{"compound": "KN3", "space_group": "C2/m", "method": "hybrid DFT (HSE06)", "theoretical minimum direct band gap [eV]": 5.58}
{"compound": "BaSO4", "space_group": "I41/amd", "method": "DFT (r2SCAN)", "theoretical minimum direct band gap [eV]": 6.63}
{"compound": "K2AgPBr6", "space_group": "R-3", "method": "hybrid DFT (HSE06)", "theoretical minimum direct band gap [eV]": 2.48}
{"compound": "rutile-type SiO₂", "method": "hybrid DFT (HSE06)", "theoretical minimum direct band gap [eV]": 7.77, "experiment": "optical gap 8.75 eV (single crystal, 290 K, optical absorption threshold)"}
{"compound": "LiBa₂CuP₂", "space_group": "Pnma", "method": "hybrid DFT (HSE06)", "theoretical minimum direct band gap [eV]": 0.92}
{"compound": "ScGaS₂", "space_group": "R-3m", "method": "hybrid DFT (HSE06)", "theoretical minimum direct band gap [eV]": 1.70}
{"compound": "SrHgSn₂O₆", "space_group": "Pmc2₁", "method": "DFT (r2SCAN)", "theoretical minimum direct band gap [eV]": 1.52}
{"compound": "LuAgCd₃Se₅", "space_group": "P3m1", "method": "hybrid DFT (HSE06)", "theoretical minimum direct band gap [eV]": 1.56}
{"compound": "SrCa₂C₃S", "space_group": "P2₁", "method": "DFT (r2SCAN)", "theoretical minimum direct band gap [eV]": 1.17}
{"compound": "perite (PbBiO₂Cl)", "method": "DFT (r2SCAN)", "theoretical minimum direct band gap [eV]": 2.59, "experiment": "optical gap 2.45 eV (at an unstated temperature, by diffuse reflectance, on a powder)"}
{"compound": "YZn₃P₃", "space_group": "R3m", "method": "hybrid DFT (HSE06)", "theoretical minimum direct band gap [eV]": 2.02}
{"compound": "RaPb2F6", "space_group": "Immm", "method": "hybrid DFT (HSE06)", "theoretical minimum direct band gap [eV]": 6.26, "bandgap calculated with spin–orbit coupling (SOC) [eV]": 5.40, "mass density [g/cm³]": 7.36, "decomposition energy ΔE_d (compound minus competing phases) [meV/atom]": 12}
{"compound": "gamma-Si3N4", "space_group": "Fd-3m", "method": "hybrid DFT (HSE06)", "theoretical minimum direct band gap [eV]": 4.82, "mass density [g/cm³]": 4.06, "decomposition energy ΔE_d (compound minus competing phases) [meV/atom]": 138, "experiment": "band gap 5.05 eV (γ, spinel, direct), density 4 g/cm³ (γ)"}
{"compound": "Mg₂ZnP₂", "space_group": "P3m1", "method": "hybrid DFT (HSE06)", "theoretical minimum direct band gap [eV]": 2.22}
{"compound": "BaMgCdAs₂", "space_group": "P3m1", "method": "hybrid DFT (HSE06)", "theoretical minimum direct band gap [eV]": 1.26}
{"compound": "Tl₂HgS₂", "space_group": "Pbam", "method": "hybrid DFT (HSE06)", "theoretical minimum direct band gap [eV]": 1.42}